GGA-PBEsol run on ordered CuAlS1.5Te0.5 in C2 finished: ΔEf = -0.67 eV atom⁻¹
r²SCAN run on Pb3MgZnTe5 in R3m (remark: without LO-TO splitting) finished: highest Γ-point phonon frequency = 210 1/cm
HSE run on ZnPt5 in C2/m finished: ΔEf = -0.27 eV atom⁻¹
SCAN run on CsK2I3 in P-3m1 (remark: doubtful: it includes the strain energy of another functional's geometry) finished: ΔEf = -1.83 eV atom⁻¹
r²SCAN run on ordered In0.6Ga0.4P0.6Sb0.4 in R3m (remark: without LO-TO splitting) finished: highest Γ-point phonon frequency = 353 1/cm
PBE0 run on SnBi4S7 in P-3m1 finished: theoretical energy gap = 1.62 eV
r²SCAN run on Gd3GaO6 in Cm finished: ΔEf = -3.14 eV atom⁻¹
GGA-PBEsol run on Ta4Nb4MnFe in Cmmm, uniaxial strain ∥ [010]: +2.4% (remark: doubtful) finished: ΔE vs. the undeformed cell = 7.444 meV atom⁻¹
HSEsol run on ordered Ga0.25Al0.75N in Amm2, (001)-plane biaxial strain: -0.5% finished: theoretical energy gap = 4.28 eV [measured: Ga0.25Al0.75N (alloy, wurtzite, P63mc): band gap = 5.25 eV (film, 300 K, deep-UV photoluminescence)]
HSE run on CaCu2SiS4 in I-42m finished: theoretical minimum direct energy gap = 3.254 eV
LDA run on selenium tetrafluoride in P21, at p = 0.5 GPa finished: theoretical energy gap = 4.23 eV
r²SCAN+D3(BJ) run on TiBrCl2 in P1 finished: density = 3.306 g/cc, mean nearest-neighbour (NN) spacing = 2.429 Å, a = 6.140 Å, unit cell dimension b = 6.146 Å, c = 6.412 Å, mean Ti–neighbor distance (6 nearest neighbors) = 2.472 Å
LDA run on CdSe in P3121 finished: mean atomic volume = 23.6 Å3/atom [measured: CdSe (P63mc): volume = 28.05 Å³/atom (diffraction)]
GGA-PBEsol run on CuAuZnGeSe4 in I-4, same cell size and shape as CuAuZnGeS4 (remark: without LO-TO splitting) finished: highest Γ-point phonon frequency = 306 1/cm
PET-OMAD-S (machine-learned potential) run on Ti2AuC in R3m finished: elastic constant C44 = 48.59 GPa, Hill-averaged Poisson ratio = 0.333, longitudinal wave velocity of the polycrystalline aggregate = 5.033 km/s, transverse elastic wave velocity in the polycrystal = 2.519 km/s, Debye temperature (elastic) = 353.8 K
LDA run on Al2S2Te in I41md finished: me* = 0.34 m0
GGA-PBEsol run on TaWSi2C4 in P3m1 finished: mean atomic volume = 11.8 Å3/atom
WC run on La2LuO3 in P-3m1 finished: mean atomic volume = 15.2 Å3/atom
LDA run on InTaF6 in R-3 finished: mean atomic volume = 23.5 Å3/atom
r²SCAN+rVV10 run on ordered In0.75Ga0.25P0.5Sb0.5 in Cm, at p = 3 GPa (remark: doubtful: the gap is so narrow that the bands may be crossed or inverted) finished: theoretical energy gap = 0.12 eV
LDA run on HgI2Cl in P1 (remark: doubtful: it includes the strain energy of another functional's geometry) finished: ΔEf = -0.57 eV atom⁻¹
r²SCAN+rVV10 run on ordered Ge0.5Sn0.5S in Amm2 (remark: without LO-TO splitting) finished: highest Γ-point phonon frequency = 302 1/cm
GGA-PBEsol run on KNaMg2Bi2 in P4mm finished: softest optical mode frequency at q = 0 (negative if unstable) = 53.42 1/cm, orientation-averaged phonon thermal conductivity at 300 K = 1.327 W/mK, phonon thermal conductivity κph in the plane normal to c at 300 K = 1.744 W/mK, lattice thermal conductivity parallel to c (300 K) = 0.494 W/mK, directionally averaged lattice thermal conductivity at 300 K without isotope scattering = 1.353 W/mK
GGA-PBEsol run on Sn2Si4GeC in Cmm2 finished: bulk modulus B0 = 84 GPa
GGA-PBEsol run on titanite-type CaGe2O5 in C2/c finished: static εr = 12.3 [measured: CaGe2O5 (phase not stated): static permittivity = 10.9 (ceramic, at 10 GHz)]
PET-OMAD-S (machine-learned potential) run on BaPdCuGa in R3m finished: elastic constant C44 = 8.70 GPa, Hill-averaged Poisson ratio = 0.354, longitudinal wave velocity of the polycrystalline aggregate = 3.331 km/s, transverse elastic wave velocity in the polycrystal = 1.581 km/s, Debye temperature (elastic) = 187.2 K
r²SCAN run on CuAuIn2S4 in I-4 finished: density = 5.675 g/cc, mean nearest-neighbour (NN) spacing = 2.379 Å, a = 5.638 Å, c = 11.39 Å, avg. NN distance at the In site (4 neighbors) = 2.494 Å
GGA-PBEsol run on Rb2SeI6 in Fm-3m finished: arithmetic mean of the Voigt and Reuss shear moduli = 6.08 GPa, E_Hill = 15.89 GPa, elastic constant C11 = 18.74 GPa, elastic constant C12 = 11.29 GPa, elastic constant C44 = 8.44 GPa
B3LYP run on ordered Mg0.5Zn0.5Se0.25Te0.75 in Cm, same cell size and shape as Mg2Zn2STe3 finished: theoretical energy gap = 2.65 eV
HSE run on Cs2SrMgBi2 in P-4m2 (remark: without LO-TO splitting) finished: highest Γ-point phonon frequency = 178 1/cm
LC-ωPBE run on CsScS2 in P-3m1 finished: theoretical minimum direct energy gap = 7.918 eV
r²SCAN+rVV10 run on ZrCo2P2 in P-3m1, at p = 1.5 GPa finished: mean atomic volume = 13.7 Å3/atom